WC gives rock-salt ScS (space group Fm-3m) (+2% biaxial strain in the (001) plane) (remark: without LO-TO splitting) a highest Γ-point phonon frequency of 334 1/cm. GGA-PBE predicts that hexagonal MnRuAs (space group P-62m, #189) (-3% biaxial strain in the (0001) plane) has a strain component in the direction normal to (0001) of 3.270 %. HSE gives cubic BaCaZrTiO6 (space group F-43m, #216) a computed Eg of 3.91 eV. GGA-PBE gives tetragonal TbRhSi3 (space group I4mm, #107) a total magnetic moment per atom of 1.16 Bohr magnetons per atom. GGA-PBEsol predicts that tetragonal NiCuAl2 (space group P4/mmm, #123) (+1.5% biaxial strain in the (001) plane) has a mean density of states in a window of roughly ±0.2 eV centred on EF of 0.254 states/eV per atom, an average electron speed at the Fermi level of 8.670 10⁵ m/s, an energy difference ΔE with respect to the unstrained lattice of 2.538 meV atom⁻¹ and a mean in-plane normal stress in the tension-positive convention of 2.195 GPa. SevenNet-0 (machine-learned potential) gives trigonal PdCuSn2 (space group P-3m1, #164) a C44 of 30.50 GPa and a Hill-averaged Poisson ratio of 0.419. GGA-PBE predicts that zinc-blende gallium arsenide (space group F-43m, #216) (-1.5% biaxial strain in the (110) plane) has an energy difference ΔE with respect to the unstrained lattice of 4.914 meV atom⁻¹ and a mean in-plane normal stress in the tension-positive convention of -2.132 GPa. GGA-PBEsol predicts that Cu2Cd3P10 (space group R3m) (-0.5% uniaxial strain along [1-100]) has a lattice parameter a of 7.361 Å, a unit cell dimension c of 17.98 Å, a D_calc of 4.555 g/cm3, a mean NN distance of 2.272 Å, a smallest first-neighbour distance of phosphorus of 2.183 Å and a maximum first-shell P–neighbour separation r_max of 2.298 Å. optB86b-vdW gives In2PSb (space group R3m) (at 2 GPa) (remark: doubtful) a mean density of states in a window of roughly ±0.2 eV centred on EF of 0.042 states/eV per atom. PBE0 predicts that cubic aluminum phosphide (+1.12% shear strain between [110] and [001]) has a computed Eg of 2.88 eV. As measured, unstrained AlP (zincblende, F-43m) has a band gap of 2.45 eV (298 K, indirect). GGA-PBEsol gives cubic K3TeF (space group Pm-3m, #221) (-1.2% biaxial strain in the (001) plane) a volume per atom of 28.0 Å3/atom. DFT-LDA predicts that orthorhombic Ti2SiGe (space group Pmmm, #47) (-1.2% biaxial strain in the (100) plane) has a mean density of states in a window of roughly ±0.2 eV centred on EF of 0.558 states/eV per atom, an energy difference ΔE with respect to the unstrained lattice of 2.801 meV atom⁻¹ and a mean in-plane normal stress in the tension-positive convention of -2.612 GPa. TPSS predicts that monoclinic SnWO5 (space group Cc, #9) (remark: doubtful) has a hole effective mass (harmonic mean over directions) of 8.800 m_e. PBE+U predicts that Mn2ZnGe2O7 (space group P-421m) has a lattice parameter a of 7.922 Å and a unit cell dimension c of 5.102 Å. PET-OMat-S (machine-learned potential) gives rhombohedral Hf3Nb2N5 (space group R-3m, #166) a lowest q = 0 optical phonon frequency ν_opt (minus sign if imaginary) of 79.30 1/cm. MACE-MPA-0 (machine-learned potential) gives Si2N2O (space group Cmc21) a volume per atom of 12.2 Å3/atom. Experiment gives Si2N2O (Cmc21) a volume of 11.76 Å³/atom (diffraction).